At the r²SCAN level, CeLi3Sb2 (P-3m1) shows a stiffness coefficient c11 of 94.1 GPa, a stiffness coefficient c12 of 16.8 GPa, a stiffness coefficient c13 of 19.6 GPa, a stiffness coefficient c33 of 88.6 GPa, a stiffness coefficient c44 of 33.3 GPa and a stiffness coefficient c14 of -16.5 GPa.
According to r²SCAN, Sn4Rh3NiLa2 (P-4m2) has a ⟨V_Bader⟩(La) of 22.7 Å³, a ⟨V_Bader⟩(Ni) of 16.8 Å³, a ⟨V_Bader⟩(Rh) of 22.7 Å³ and a ⟨V_Bader⟩(Sn) of 21.5 Å³.
At the r²SCAN+rVV10 level, ordered Hf0.75Zr0.25S2 (R-3m) shows a magnitude of CQ(Zr) of 1.11 MHz and a highest nuclear quadrupole resonance frequency of zirconium of 0.332 MHz.
At the r²SCAN level, ZnCa12Sr3 (P4/mmm) shows a free-carrier plasma frequency of 2.80 eV, an rms electron group velocity at EF of 3.14 ×10⁵ m/s, a λ × ρ0 of 22.5 ×10⁻¹⁶ Ω m², a lowest Drude plasma frequency of 2.53 eV, a maximum Drude plasma frequency of 2.93 eV and a ρ0λ along the best axis of 21.0 ×10⁻¹⁶ Ω m².
Measurements on BaZnF4 (Cmc21) find a refractive index of 1.514 (at 1060 nm, greatest principal value) and a refractive index of 1.517 (at 530 nm, along c). At the r²SCAN shifted to the HSE06 gap level, barium zinc fluoride (BaZnF4) (Pnma) shows an a-axis refractive index at 589 nm of 1.53, a n (E ∥ b, λ = 589 nm) of 1.54 and a refractive index n in the crystallographic c direction at λ = 589 nm of 1.52.
At the r²SCAN level, Ga3PdLaGe (I4mm) shows an interband part of Im ε(ω) at a photon energy of 3 eV of 15 and an interband part of Im ε(ω) at a photon energy of 5 eV of 6.8.
According to r²SCAN, HoB4 (P4/mbm) has a width of the energy range where the principal components of Re ε differ in sign of 0.00 eV and a mean interband ε″ (800–2500 nm) of 29.
At the r²SCAN level, K2NF7 (P-1) shows a hole effective mass at 18° from [10−1] of 12 mₑ and a mh at 18° to [001] of 19 mₑ.
According to r²SCAN+rVV10, C6H18N4O7S2 (P-1) has a ⟨V_Bader⟩(C) of 9.0 Å³, a ⟨V_Bader⟩(H) of 5.4 Å³, a ⟨V_Bader⟩(O) of 16.6 Å³, a ⟨V_Bader⟩(N) of 9.0 Å³ and a ⟨V_Bader⟩(S) of 4.7 Å³.
Experiment gives La2Co3 (Cmce) an ordered moment of 0.35 μB (powder, for Co, neutron diffraction). At the r²SCAN level, La2Co3 (Immm) shows a maximum integrated spin magnetization within an atomic sphere of 1.73 μB.
According to r²SCAN, InCo2Ti3 (P4/mmm) has a σ_abs/V for a small spherical nanoparticle in water at λ = 400–700 nm of 9.8 μm²/μm³ and a σ_abs/V for a small spherical nanoparticle in water at λ = 700–1350 nm of 5.9 μm²/μm³.
According to r²SCAN shifted to the HSE06 gap, MgCs2F4 (I4/mmm) has an absorption threshold for vertical transitions at α = 1 μm⁻¹ of 8.62 eV, a calculated offset of the absorption onset above the band gap of 0.17 eV, an absorption threshold for vertical transitions at α = 10 μm⁻¹ of 9.19 eV, an α at 589 nm (direct transitions only) of 0.00 per μm and a limiting efficiency of a 0.5-micrometre-thick solar cell based on the direct absorption spectrum of 0.0 %.
At the r²SCAN level, MgZn(SO4)2 (P21/c) shows an average electron effective mass of 0.56 mₑ.
According to r²SCAN, NiIr2Ga3 (P4/mmm) has a g(EF) of 0.31 per eV per atom.
At the r²SCAN level, AlGa5Mg (P4/mmm) shows a volume of 18.3 Å³/atom.
At the r²SCAN level, Pd5B2 (C2/c) shows a L* of 80, a CIELAB red-green coordinate a* of -1, a b* value of 6 and a CIELAB chroma C* of 6.